Calculated properties

| formula | symmetry | case | experiment | method | remark | result |
|---|---|---|---|---|---|---|
| Li2FeP2S6 | P312 | Te substituting for S, 16.7% Te | - | DFT (PBEsol) | - | calculated widest gap near the Fermi level 0.333 eV; calculated gap between filled and empty levels 0.034 eV |
| Mo₂SeTe₃ | P3m1 | substitutional Cl impurity at the Te site (Cl(Te)) (site 1 of 3), 1 in 12 | - | optB88-vdW | doubtful: it includes the strain energy of another functional's geometry | substitution energy -0.57 eV |
| CdTeMoO₆ | P4̄2₁m | - | - | DFT (PBE) | doubtful: it includes the strain energy of another functional's geometry | formation energy -1.43 eV per atom |
| CdSnF6 | R-3 | neutral Sn vacancy, under +1.2% of biaxial strain in the (0001) plane, 32-atom cell | - | DFT (PBE) | - | largest spin moment on one atom 0.735 μB |
| Mo₃TaS₆Se₂ | P3m1 | neutral Mo monovacancy (V(Mo)) (site 3 of 3), 36-atom cell | - | DFT-LDA | - | density of states within about 0.4 eV of the Fermi level 0.398 states/eV per atom |
| (100)-oriented manganese arsenide surface | Pnma | 10.8 Å film | - | DFT (PBE) | - | magnetic moment 1.24 μB per atom |
| HfZrNi₂Sn₂ | R3m | - | - | DFT-LDA | without LO-TO splitting | highest zone-center phonon 240 cm⁻¹ |
| potassium hexafluoroplatinate(IV) | P3̄m1 | (101̄0)-oriented surface, 15.3 Å film | - | r2SCAN meta-GGA | - | electron affinity 3.41 eV |
| α-germanium monoselenide | - | two-dimensional structure, 4 layers | GeSe (Pnma): electron affinity = 4.27 eV (ionisation energy less the band gap) | rev-vdW-DF2 | - | electron affinity 3.90 eV |
| InGaO3 | R3c | Mo substituting for In, 25% Mo | undoped InGaO3 (β-Ga2O3 type, C2/m): band gap = 3.3 eV (approximate) | DFT (PBEsol) | - | calculated widest gap near the Fermi level 2.125 eV; calculated gap between filled and empty levels 0.000 eV |
| ZrSnS2Se2 | P3m1 | Bi substituting for Sn, 1 in 4 | - | DFT-LDA | doubtful: it includes the strain energy of another functional's geometry | substitution energy 1.11 eV |
| PWO | C2/c | neutral interstitial O (Oᵢ), 24-atom cell, from the pure elements | - | DFT-LDA | doubtful | formation energy 1.55 eV |